Calculated properties

crystal & space group & functional & result & expt. \\
\hline
triclinic C$_{7}$H$_{7}$N$_{3}$OS & #2 & r2SCAN+rVV10 & electrons per atom (filled shells, N 2p) 3.4; band centre from the valence band top (filled shells, N 2p) -4.50 eV; electrons per atom (filled shells, S 3p) 3.8; band centre from the valence band top (filled shells, S 3p) -3.58 eV & - \\
PrCoAl4 & Pmma & r2SCAN & absorption of a small sphere in water (400 to 700 nm) 11 μm²/μm³; absorption of a small sphere in water (700 to 1350 nm) 3.1 μm²/μm³ & - \\
La2YScO & P4/mmm & r2SCAN+rVV10 & permittivity at 633 nm (ε1) -7.5; permittivity at 633 nm (ε2) 17 & - \\
tetragonal Sc$_{6}$RuRh & #139 & r2SCAN & permittivity at 633 nm (ε1) 2.3; permittivity at 633 nm (ε2) 13 & - \\
SrAl2Si2 & Pnma & r2SCAN & bulk modulus 65 GPa & SrAl2Si2 (alpha, trigonal CaAl2Si2-type, P-3m1): bulk modulus 64 GPa (powder, 300 K, high-pressure synchrotron XRPD) \\
monoclinic CsNiPdF$_{6}$ & #5 & r2SCAN+U shifted to the HSE06 gap & refractive index at 589 nm (at 15° from c) 1.54; refractive index at 589 nm (at 16° from a) 1.60; refractive index at 589 nm (along b) 1.63 & - \\
monoclinic Ag$_{3}$OsF$_{8}$ & #3 & r2SCAN+rVV10 shifted to the HSE06 gap & calculated onset above band gap 0.13 eV; onset of direct absorption at 10 per μm 2.34 eV; direct absorption at 589 nm 4.0 per μm; efficiency of an ideal solar cell 0.5 μm thick by direct absorption 27.5 % & - \\
MgRhGe & P4/nmm & r2SCAN & shear modulus 46.3 GPa; Young's modulus 121 GPa; Poisson ratio 0.31; density 6.53 g/cm³; hydrostatic bulk modulus 107 GPa; universal anisotropy index 0.96 & - \\
triclinic Y$_{6}$CrSi$_{2}$S$_{14}$ & #1 & r2SCAN & shear modulus 34.3 GPa; Young's modulus 88.7 GPa; Poisson ratio 0.29; density 3.80 g/cm³; hydrostatic bulk modulus 70.9 GPa; universal anisotropy index 0.77 & - \\
Rb3LaSc2Se6 & C2/m & r2SCAN+rVV10 & electrons per atom (filled shells, Rb 4p) 6.0; band centre from the valence band top (filled shells, Rb 4p) -10.65 eV; electrons per atom (filled shells, La 5d) 1.8; electrons per atom (filled shells, La 4f) 0.2; band centre from the valence band top (filled shells, La 4f) -0.94 eV; electrons per atom (filled shells, Sc 3d) 1.5 & - \\
monoclinic Ba2CaPaO6 & P21/c & r2SCAN & states at Fermi level with spin-orbit coupling 0.62 per eV per atom & - \\
tetragonal SrFe$_{2}$As$_{2}$ & #139 & r2SCAN & reflectance (450 nm) 43 %; reflectance (550 nm) 45 %; reflectance (633 nm) 47 %; reflectance (650 nm) 48 % & - \\